formula; symmetry; method; remark; atomic volume [A^3/atom]; lab value
monoclinic In₂Ag₃Ca₂; C2/m; DFT (r2SCAN); -; 24; -
cubic AgNb; Pm3̄m; DFT (PBEsol); -; 17; -
tetragonal Co₈Mo; I4/mmm; PET-OMat-S (machine-learned potential); -; 11; -
triclinic ordered PtSe₀.₅STe₀.₅; P1; rVV10; -; 21; -
YIn3Ir4O14; R-3m; DFT (r2SCAN); doubtful; 12; -
tetragonal AgCuNi₂Ti₈; I4/mmm; DFT (PBEsol); -; 15; -
orthorhombic GaLa₂Te; Cmcm; SevenNet-l3i5 (machine-learned potential); -; 31; -
zinc metagermanate ilmenite; -; hybrid DFT (HSE06); -; 10; -
DySBr; Pmmn; rVV10; -; 29; -
orthorhombic Hg₃BeTe₂S₂; Amm2; PET-OMat-S (machine-learned potential); -; 28; -
trigonal Al₇Zn₂; P3̄1m; DFT (r2SCAN); -; 16; -
triclinic ScNaAsPO₇; P1; MACE-MPA-0 (machine-learned potential); -; 13; -
CdHg3Se2S2; Cmm2; Stillinger-Weber (force field); -; 26; -
TaCo6Al5; Cmmm; DFT (PBEsol); -; 12; -
RbErO2; R-3m; DFT (PBEsol); -; 16; volume = 16.66 Å³/atom (diffraction)
monoclinic ordered Cd₀.₄Zn₀.₆Se₀.₁S₀.₃Te₀.₆; Cm; PET-MAD-S 1.6+D3(BJ) (machine-learned potential); -; 27; -
orthorhombic Al₆SO₂Se₆; Imm2; DFT (r2SCAN); -; 24; -
orthorhombic Ir₂HfSc; Cmmm; HSE03; -; 17; -
CoPdGe2Si2; R3m; DFT (PBEsol); -; 15; -
SrZnSi; P-6m2; hybrid DFT (HSE06); -; 24; -
Pb3ZnSTeSe2; Amm2; DFT (PBEsol); -; 28; -
K2HgCl4; C2/m; DFT (r2SCAN); -; 29; K2HgCl4 (Pnma): volume = 30.60 Å³/atom (diffraction)
orthorhombic SnCaBaAsP; Cmc2₁; DFT (PBEsol); -; 28; -
monoclinic tellurium; C2; r²SCAN+D3(BJ)-ATM+SOC; -; 35; Te (P3121): volume = 33.94 Å³/atom (diffraction)